Simulation summary

β-Sn (space group I41/amd) / DFT (r2SCAN) / phonon resistivity ρ_ph perpendicular to c at room temperature 9.396 micro-ohm cm / phonon contribution to the c-axis resistivity at room temperature 16.14 micro-ohm cm / EPC constant λ 0.794 / electron mean free path (EMFP) at room temperature 8.662 nm; vs lab value: resistivity = 9.9 μΩ cm (tetragonal, single crystal, in the basal plane, 293 K), resistivity = 13.1 μΩ cm (single crystal, along c, at standard temperature), electron–phonon coupling constant = 0.6 (by McMillan's formula)
zinc-blende GaAs (space group F4̄3m), (111) plane strained biaxially by -4.5% / bond-order (force field) / atomic volume 21.3 Å³ per atom; vs lab value: unstrained GaAs (F-43m): volume = 22.59 Å³/atom (diffraction)